Li4Ge2S5O [Cm]
functional: r2SCAN meta-GGA
volume: 18.1 Å3/atom

Br2TaTe2 [C2/m]
functional: OFR2
remark: doubtful: it includes the strain energy of another functional's geometry
heat of formation: -0.66 eV per atom

CuIrRhSi [F-43m], Mn atom occupying a Cu lattice site, 1 in 8
functional: r2SCAN meta-GGA
electronic DOS in a window of about ±0.4 eV centered on the Fermi energy: 0.354 states/eV per atom
spin polarisation in the vicinity of the Fermi level: 3.00 %
total magnetization of the cell: 4.705 μB
largest atomic spin magnetic moment: 3.859 μB

orthorhombic perovskite yttrium scandate
functional: HSE06 hybrid DFT
calculated band gap E_g: 6.37 eV
experiment: YScO3 (amorphous): band gap = 6.0 eV (film)

MoS4W [Cm]
functional: HSE06+D3
calculated direct band gap: 2.223 eV
experiment: Mo0.5W0.5S2 (alloy, 2H, P63/mmc): smallest direct gap = 1.94 eV (80 K, reflectance spectroscopy)

AuSb [Pnma]
functional: HSE06 hybrid DFT
remark: doubtful: it includes the strain energy of another functional's geometry
heat of formation: 0.01 eV per atom

Mn3TaV2 [P4/mmm], (101) slab, 8.3 Å film
functional: GGA-PBEsol
specific surface energy: 3.52 J m-2

CaGa2Ru [R-3m], (11-20) slab, 4.2 Å film
functional: GGA-PBEsol
vacuum work function: 3.02 eV

SrZnO2 [Pnma], (100) surface, 11.6 Å film
functional: DFT-LDA
remark: doubtful: the cells may differ in a second way, such as a distortion that only some of them made, so their differences needn't come from the stated change
CBM depth below vacuum: 3.73 eV

In2S3 [P-1], Se substituting for S (site 1 of 3), 1 in 18
functional: HSE06 hybrid DFT
calculated width of the largest electronic gap close to E_F: 2.089 eV
calculated occupied-unoccupied gap: 2.089 eV
experiment: undoped In2S3 (β, I41/amd): band gap = 2.1 eV (indirect)

MgPdGa [Pnma], (100) surface, 11.6 Å film
functional: HSE06 hybrid DFT
remark: doubtful: it includes the strain energy of another functional's geometry
specific surface energy: 1.16 J m-2

Ta4Te10W [Cm], neutral Te monovacancy (site 10 of 10), 45-atom cell, from the pure elements
functional: mBEEF
remark: doubtful: it includes the strain energy of another functional's geometry
E_form: 2.01 eV

AsCu5Pt6 [Immm], (001) slab, 17.6 Å film
functional: GGA-PBEsol
specific surface energy: 2.18 J m-2

CaAg2GeF8 [Cmmm], neutral Ge-on-Ag antisite, 24-atom cell
functional: N12
remark: doubtful: the moment doesn't fit the electron count, so bands are partly filled on this k-mesh
total magnetization of the cell: 0.505 μB
largest atomic spin magnetic moment: 0.163 μB

B3GaN3P [P3m1], (11-20) slab, 5.8 Å film
functional: optPBE-vdW
CBM depth below vacuum: 4.04 eV

HfIr6Si4 [P-6m2], neutral Hf antisite on the Ir site (12-fold site), 33-atom cell
functional: GGA-PBEsol
electronic DOS in a window of about ±0.4 eV centered on the Fermi energy: 0.418 states/eV per atom

Ba2O6SnZr [Fm-3m], P atom occupying an O lattice site, 1 in 24
functional: r2SCAN+D3(BJ)
ΔE_sub: 8.10 eV

NbS3TeW [Pm]
functional: rev-vdW-DF2
electronic DOS in a window of about ±0.4 eV centered on the Fermi energy: 0.489 states/eV per atom

rubidium hexaiodopalladate (Rb2PdI6) [Fm-3m], (111) slab, 19.1 Å film
functional: GGA-PBEsol
remark: doubtful
vacuum work function: 5.34 eV

Br4CsInK2 [I4/mmm]
functional: GGA-PBEsol
volume: 38.2 Å3/atom

AgBiCl6Li2 [R3], neutral native Li interstitial, 30-atom cell
functional: vdW-DF-cx
calculated occupied-unoccupied gap: 0.691 eV

La2Rh3AuGa4 [P-4m2], neutral H interstitial, 30-atom cell
functional: r2SCAN+SOC
electronic DOS in a window of about ±0.4 eV centered on the Fermi energy: 0.654 states/eV per atom

CsTl3K4S4 [Pm]
functional: GGA-PBEsol
electron effective mass: 0.67 m_e

honeycomb lithium iridate, (010) slab, 4.2 Å film
functional: DFT-LDA
electronic DOS in a window of about ±0.2 eV centered on the Fermi energy: 0.788 states/eV per atom

Pb3O4 [Pbam], Lu substituting for Pb (site 2 of 2), 1 in 12
functional: r2SCAN meta-GGA
lattice constant a: 6.600 Å
length of lattice vector b: 10.15 Å
lattice parameter c: 3.478 Å
avg. dopant–NN distance (6 neighbors): 2.280 Å
per-atom volume change ΔV/V_0: -2.353 %

Mo2S5Se3Ta2 [P3m1], neutral S antisite on the Se site (site 2 of 3), 48-atom cell
functional: MVS
remark: doubtful: the cells may differ in a second way, such as a distortion that only some of them made, so their differences needn't come from the stated change
electronic DOS in a window of about ±0.4 eV centered on the Fermi energy: 0.322 states/eV per atom

MoRu5Ta2W2 [P2/m]
functional: HISS
electronic DOS in a window of about ±0.4 eV centered on the Fermi energy: 0.262 states/eV per atom

hexagonal perovskite Ba3LaO9Ru2, neutral Ag at an interstitial site, 30-atom cell
functional: WC
total magnetization of the cell: 5 μB
largest atomic spin magnetic moment: 0.944 μB

FePd4Pt4 [I4/mmm]
functional: PET-OMat-S (machine-learned potential)
remark: without LO-TO splitting
top zone-centre optical mode: 186 cm⁻¹

MgSrZn2 [R-3m], (11-20) slab, 4.6 Å film
functional: HSE06 hybrid DFT
vacuum work function: 3.18 eV

Bi2Ca2Se5 [P-3m1], Lu atom occupying a Ca lattice site, 1 in 8
functional: optB88-vdW
calculated width of the largest electronic gap close to E_F: 0.832 eV
calculated occupied-unoccupied gap: 0.000 eV

AsCuMg, film with its surfaces parallel to the (11-20) planes, about 8 Å thick (on the ordered crystal's own axes), with Zn for the outermost Mg
functional: HSEsol+SOC
CBM depth below vacuum: 4.35 eV